Calculated properties

When ordered CaHf$_{0.5}$Zr$_{0.5}$Sb$_{0.5}$P$_{1.5}$ [Pm, No. 6] (at 2 GPa) is calculated with SCAN+rVV10, the calculated bandgap energy is 0.00 eV.
When Sn$_3$Si$_2$C$_3$ [Fmm2, No. 42] (on the lattice of Ge3Si2C3) is calculated with HSE06 hybrid DFT, the electronic density of states near the Fermi level (within about 0.2 eV) is 0.037 states/eV per atom.
When TaCoRh [C2/m] (-1.5% biaxial strain in the (001) plane) is calculated with DFT (PBEsol), the lowest optical-branch frequency at the BZ center (negative for an imaginary mode) is 111.3 cm-1.
We ran HSE06 hybrid DFT on ordered CaTiSn$_{0.5}$Si$_{0.5}$O$_5$ [C2, No. 5] (+1.5% biaxial strain in the (010) plane) and found that its calculated bandgap energy is 4.34 eV.
When Zr$_2$Ga [I4/mcm, No. 140] is calculated with v2-sregTM, the electronic density of states near the Fermi level (within about 0.2 eV) is 0.996 states/eV per atom.
We ran DFT (PBEsol) on ordered AlP$_{0.6}$As$_{0.4}$ [Imm2, No. 44] (at 2 GPa) and found that its calculated bandgap energy is 1.26 eV.
When InCu [P6$_3$/mmc, No. 194] is calculated with HSE06 hybrid DFT, the lowest optical-branch frequency at the BZ center (negative for an imaginary mode) is 91.85 cm-1.
When Cs$_2$KInCl$_6$ [R$\bar{3}$, No. 148] is calculated with Hartree-Fock, the frequency of the highest optical mode at Γ in the computed cell is 286.7 cm-1.
We ran DFT (PBEsol) on atokite (Pd$_3$Sn) (+1.5% biaxial strain in the (111) plane) and found that its lowest optical-branch frequency at the BZ center (negative for an imaginary mode) is 104.9 cm-1.
When TaW$_2$MoN$_4$ [Pmm2, No. 25] is calculated with vdW-DF2, the average volume per atom is 11.2 Å³/atom.
When In$_4$NPAs$_2$ [Amm2, No. 38] is calculated with DFT (PBEsol), the Debye temperature from elastic constants is 247.6 K.
We ran rev-vdW-DF2 on TaNb$_2$SiC$_4$ [P3m1, No. 156] and found that its calculated bandgap energy is 0.00 eV.
When NbVCN [P-6m2] is calculated with r2SCAN meta-GGA, the mass density is 6.898 g/cm3, the nearest-neighbor distance averaged over all atoms is 2.162 Å, the a-axis length is 2.945 Å, the lattice constant c is 10.89 Å and the mean distance between the vanadium site and the 6 closest atoms is 2.120 Å.
When LaYAg$_2$ [Amm2, No. 38] is calculated with DFT (PBEsol), the resistivity ρ at 300 K is 69.1 micro-ohm cm.
When cubic perovskite strontium titanate (+2.25% shear strain between [110] and [001]) is calculated with DFT (PBEsol) (remark: without LO-TO splitting), the highest optical phonon frequency at Γ is 543 cm-1. Experiment gives unstrained SrTiO3 (cubic perovskite, Pm-3m) a highest zone-centre phonon of 546 cm⁻¹ (earlier experimental reports).
When oxygen difluoride (OF$_2$) [I4$_1$/amd, No. 141] (at 0.5 GPa) is calculated with r2SCAN+D3(BJ), the average volume per atom is 15.3 Å³/atom.
When TiTa$_2$W [C2, No. 5] is calculated with BEEF-vdW, the electronic density of states near the Fermi level (within about 0.4 eV) is 1.171 states/eV per atom and the energy of mixing ΔE$_{mix}$ (reference states: TiW$_3$ and TiTa$_3$, both in space group Immm) is -34.32 meV/atom.
We ran rev-vdW-DF2 on indium bismuthide (InBi) [P4/nmm, No. 129] (+0.8% biaxial strain in the (001) plane) (remark: without LO-TO splitting) and found that its highest optical phonon frequency at Γ is 110 cm-1.
When WMoRu$_3$Ag$_3$ [Amm2, No. 38] is calculated with DFT (PBEsol), the electronic density of states near the Fermi level (within about 0.2 eV) is 0.624 states/eV per atom, the Hill-averaged shear modulus G$_H$ is 91.43 GPa, the Hill-averaged Young's modulus is 238.6 GPa, the ν$_H$ is 0.305, the polycrystalline longitudinal elastic wave velocity v$_l$ is 5.096 km/s and the transverse acoustic velocity v$_T$ in polycrystalline form is 2.699 km/s.
When RuMn [R$\bar{3}$m, No. 166] is calculated with r2SCAN+rVV10 (remark: not the ground state; doubtful), the electronic density of states near the Fermi level (within about 0.2 eV) is 1.448 states/eV per atom and the mean carrier speed at the Fermi energy is 3.430 10⁵ m/s.
When LaScPd$_2$Ga$_2$ [P$\bar{3}$m1, No. 164] is calculated with DFT (PBEsol) (remark: without LO-TO splitting), the highest optical phonon frequency at Γ is 229 cm-1.
When Gd3NiAg2 [P4/mmm] is calculated with r2SCAN meta-GGA, the electronic density of states near the Fermi level (within about 0.2 eV) is 0.819 states/eV per atom, the spin polarization P close to the Fermi level is 7.58 %, the Hill-averaged shear modulus G$_H$ is 23.30 GPa, the Hill-averaged Young's modulus is 63.07 GPa, the single-crystal elastic constant C11 is 101.8 GPa and the single-crystal elastic constant C12 is 53.58 GPa.
When Ni3Sn4 [C2/m] (+3.6% shear strain between [010] and [100]) is calculated with WC, the calculated bandgap energy is 0.00 eV. As measured, unstrained Ni3Sn4 (C2/m) has a band gap of 0 eV (metallic, no gap).
We ran DFT (PBEsol) on alpha-ThSi2-type lanthanum disilicide and found that its mass density is 5.134 g/cm3, its nearest-neighbor distance averaged over all atoms is 2.604 Å, its a-axis length is 4.279 Å, its lattice constant c is 13.79 Å and its mean distance between the lanthanum site and the 12 closest atoms is 3.204 Å. As measured, it has a density of 5 g/cm³ (tetragonal, ThSi2 type) and a = 4.28 Å (ThSi2 type).